Computed values

At the HSE06 level, trigonal GaZnRbBr$_{6}$ (space group P312, no. 149) (remark: doubtful) shows a directional harmonic mean hole mass ⟨1/m$_{h}$*⟩⁻¹ of 1.363 m_0. At the vdW-DF3-opt2 level, BaSbSi (space group P-6m2) shows a volume per atom of 31.5 A^3/atom. At the HSE06 level, ilmenite-type LiNbO3 (space group R-3) (+1% biaxial strain in the (11-20) plane) shows a calculated band gap of 5.58 eV. In the lab, unstrained LiNbO3 (R3c) shows a band gap of 4.0 eV (approximate value). At the MS2 level, tetragonal Sc$_{3}$Mg$_{5}$ (space group I4/mmm, no. 139) shows a volume per atom of 22.7 A^3/atom. According to PET-MAD-S 1.6+D3(BJ) (machine-learned potential), monoclinic Ga$_{2}$In$_{3}$Sb$_{5}$ (space group Cm, no. 8) has a volume per atom of 31.9 A^3/atom. According to QSGW, orthorhombic Ge$_{2}$SeS (space group Pmc2$_{1}$, no. 26) has a calculated band gap of 1.51 eV. As measured, Ge2SeS (alloy, Pnma) has a band gap of 1.28 eV (optical absorption). According to PET-MAD-S 1.6 (machine-learned potential), rhombohedral KCsBr$_{2}$ (space group R$\bar{3}$m, no. 166) (at 1 GPa) has a lowest zone-centre optic mode frequency (negative when imaginary) of 67.70 1/cm. At the PET-MAD-S 1.6 (machine-learned potential) level, tetragonal Ge$_{2}$C (space group I$\bar{4}$m2, no. 119) shows a volume per atom of 15.0 A^3/atom. According to r2SCAN+D4, monoclinic AlAgSiTe$_{2}$Se$_{2}$ (space group C2, no. 5) has a formation energy from the elements of -0.44 eV/atom. At the BEEF-vdW level, tetragonal AuRb$_{2}$I (space group P4/mmm, no. 123) shows a formation energy from the elements of -1.06 eV/atom. At the PBEsol level, trigonal Rh$_{9}$WCr$_{2}$ (space group P$\bar{3}$m1, no. 164) shows a formation energy from the elements of -0.16 eV/atom. At the HSE06 level, monoclinic silver tantalate (space group C2/m, no. 12) (-1.6% biaxial strain in the (010) plane) shows a calculated band gap of 3.35 eV. At the PBEsol level, YIn2AlN4 (space group Pm) shows a directional harmonic mean hole mass ⟨1/m$_{h}$*⟩⁻¹ of 1.521 m_0, a Voigt–Reuss–Hill shear modulus of 49.54 GPa, a Hill Young's modulus E$_{H}$ of 133.0 GPa, a ν$_{H}$ of 0.342 and a longitudinal sound speed in the polycrystalline material of 6.006 km/s. According to rVV10, Pt3S2Se4 (space group P3m1) (remark: without LO-TO splitting) has a maximum zone-center phonon frequency (no LO-TO splitting) of 289 1/cm. According to revPBE0, tetragonal ZnMgO$_{2}$ (space group P4/nmm, no. 129) (at 1.5 GPa) has a calculated band gap of 4.64 eV. Experimentally, ZnMgO2 (alloy, P63mc) has a band gap of 4.5 eV (film). At the PBEsol level, monoclinic Al$_{2}$ZnGeN$_{4}$ (space group Pm, no. 6) shows a formation energy from the elements of -0.84 eV/atom. At the PET-MAD-S 1.6+D3(BJ) (machine-learned potential) level, Cs2K2OAt2 (space group I4/mmm) (on the lattice of Cs2Rb2OAt2) shows a lowest zone-centre optic mode frequency (negative when imaginary) of 28.74 1/cm. At the PBEsol level, KZnP (space group P63/mmc) (on the lattice of RbZnP) shows a calculated E$_{g}$ (direct) of 0.546 eV. According to PET-OMat-S (machine-learned potential), D019 Mn$_{3}$Ge (+2.4% biaxial strain in the (0001) plane) has a lowest zone-centre optic mode frequency (negative when imaginary) of 99.71 1/cm. At the PET-MAD-S 1.6 (machine-learned potential) level, trigonal barium zinc oxide (space group P3$_{1}$21, no. 152) (-2% uniaxial strain along [1-100]) (remark: without LO-TO splitting) shows a maximum zone-center phonon frequency (no LO-TO splitting) of 648 1/cm. According to HSE06, ZnCdAt4 (space group P2221) has a d$_{max}$ from Cd to its first coordination shell of 2.904 angstrom. At the PBEsol level, AlPS3Se (space group P1) (-0.8% biaxial strain in the (001) plane) shows a lowest zone-centre optic mode frequency (negative when imaginary) of 76.62 1/cm, a one-third of the trace of the high-frequency dielectric tensor of 5.931 and an orientationally averaged refractive index in the long-wavelength limit of 2.435. At the PET-OMAD-S (machine-learned potential) level, B2NP (space group P3m1) (+2% biaxial strain in the (10-10) plane) (remark: without LO-TO splitting) shows a maximum zone-center phonon frequency (no LO-TO splitting) of 907 1/cm. At the LDA level, rhombohedral GaHf$_{2}$C (space group R$\bar{3}$m, no. 166) (+1.5% uniaxial strain along [11-20], other dimensions held) shows an electronic DOS in a window of about ±0.2 eV centered on the Fermi energy of 0.294 states/eV per atom and an average Fermi velocity of 6.138 10⁵ m/s.